{"formula": "rhombohedral molybdenum disulfide", "case": "(0001) biaxial strain, ε = -0.8%", "xc": "GAM", "computed band gap [eV]": 1.00}
{"formula": "tetragonal La4P3Se", "sg": "I4/mmm", "xc": "GAM", "computed band gap [eV]": 0.00}
{"formula": "trigonal SnAgKCl6", "sg": "P312", "xc": "DSH", "computed band gap [eV]": 5.77}
{"formula": "zinc-blende BeS", "sg": "F-43m", "case": "-1% biaxial strain in the (111) plane", "measured": "unstrained BeS (F-43m): band gap = 5.5 eV", "xc": "DFT-HSE06", "computed band gap [eV]": 4.09}
{"formula": "rhombohedral ordered PbZnSe1.5Te0.5", "sg": "R3m", "case": "cell parameters taken from Cd2Zn2Se3Te", "xc": "mTASK", "computed band gap [eV]": 1.61}
{"formula": "orthorhombic BeRbCl3", "sg": "Cmc21", "case": "+1.6% uniaxial deformation along [001]", "xc": "DFT-HSE06", "computed band gap [eV]": 6.70}
{"formula": "rhombohedral NiCoGeSi3", "sg": "R3m", "case": "uniaxially strained by +1.6% along [0001], zero transverse strain", "xc": "vdW-DF2", "computed band gap [eV]": 0.00}
{"formula": "orthorhombic KGeO2H", "sg": "Cmcm", "xc": "evGW0@r2SCAN", "computed band gap [eV]": 6.98}
{"formula": "27R-SiC", "sg": "R3m", "case": "+3% uniaxial strain along [1-100]", "measured": "unstrained SiC (4H, P63mc): band gap = 3.23 eV (300 K)", "xc": "DFT-PBEsol", "computed band gap [eV]": 1.67}
{"formula": "LaLiSTe", "sg": "R-3m", "xc": "mBJ", "computed band gap [eV]": 2.36}
{"formula": "vacancy-ordered double perovskite Rb2SnCl6", "sg": "Fm-3m", "case": "+1% uniaxial strain along [001]", "measured": "unstrained Rb2SnCl6 (Fm-3m): optical gap = 4.42 eV (powder, diffuse reflectance)", "xc": "vdW-DF-cx", "computed band gap [eV]": 2.47}
{"formula": "tetragonal RuNiCaSi2", "sg": "I-4m2", "xc": "DFT-HSE06", "computed band gap [eV]": 0.00}
{"formula": "tetragonal Co6WTa", "sg": "P4/mmm", "xc": "HSE12s+SOC", "computed band gap [eV]": 0.00}
{"formula": "orthorhombic TlScTe3", "sg": "Cmc21", "case": "cell parameters taken from ScInTe3", "xc": "rVV10", "computed band gap [eV]": 0.00}
{"formula": "cubic cesium hexafluorotitanate", "sg": "Fm-3m", "xc": "DFT-HSE06", "computed band gap [eV]": 7.35}
{"formula": "tetragonal AlIn2BN4", "sg": "I-4", "case": "+2% uniaxial deformation along [110]", "xc": "LAK", "computed band gap [eV]": 2.01}
{"formula": "orthorhombic In2STe2", "sg": "Imm2", "xc": "DFT-HSE06", "computed band gap [eV]": 1.91}
{"formula": "orthorhombic AuPt2", "sg": "Immm", "xc": "HSE12s", "computed band gap [eV]": 0.00}
{"formula": "LaAuGa2Al4", "sg": "P4/mmm", "xc": "DFT-HSE06", "computed band gap [eV]": 0.00}
{"formula": "orthorhombic Al3PAs2", "sg": "Imm2", "case": "(001) biaxial strain, ε = -3%", "xc": "rSCAN", "computed band gap [eV]": 1.50}
{"formula": "tetragonal RhIr2V", "sg": "P4/mmm", "case": "(110) biaxial strain, ε = +1%", "xc": "optB88-vdW", "computed band gap [eV]": 0.00}
{"formula": "rhombohedral Zn2IrSr", "sg": "R3m", "case": "(0001) biaxial strain, ε = -1.5%", "xc": "DFT-PBEsol", "computed band gap [eV]": 0.00}
{"formula": "half-Heusler ZrNiGe", "sg": "F-43m", "case": "-1.5% biaxial strain in the (001) plane", "xc": "evGW0@r2SCAN", "computed band gap [eV]": 1.29}
{"formula": "monoclinic Ag5Ba2AsSe5S", "sg": "Cm", "xc": "DD-RSH-CAM+SOC", "computed band gap [eV]": 1.16}
{"formula": "Rb2LiAgThO4", "sg": "Cm", "xc": "DFT-PBEsol", "computed band gap [eV]": 2.48}
{"formula": "Cs2CaCd2S4", "sg": "C2/m", "case": "-2.4% uniaxial strain along [100]", "xc": "DFT-r2SCAN", "computed band gap [eV]": 2.45}
{"formula": "monoclinic Zn2BeHgS2Se2", "sg": "P2", "case": "applied [001]–[010] shear of +4.5%", "xc": "evGW@r2SCAN", "computed band gap [eV]": 2.40}
{"formula": "orthorhombic Mn2LaGe2N", "sg": "Cmmm", "case": "(001) biaxial strain, ε = -1%", "xc": "DFT-HSE06", "computed band gap [eV]": 0.00}
{"formula": "tetragonal SnAg4Sb", "sg": "P4/mmm", "case": "(110) biaxial strain, ε = +1.5%", "xc": "DFT-HSE06", "computed band gap [eV]": 0.00}
{"formula": "tetragonal GaNaSiO4", "sg": "I-4", "xc": "DFT-r2SCAN", "computed band gap [eV]": 4.77}
{"formula": "orthorhombic Pt6TiHf2Sr3", "sg": "Cmmm", "xc": "rev-vdW-DF2", "computed band gap [eV]": 0.00}
{"formula": "cubic RuWTi2", "sg": "Fm-3m", "xc": "DFT-PBEsol", "computed band gap [eV]": 0.00}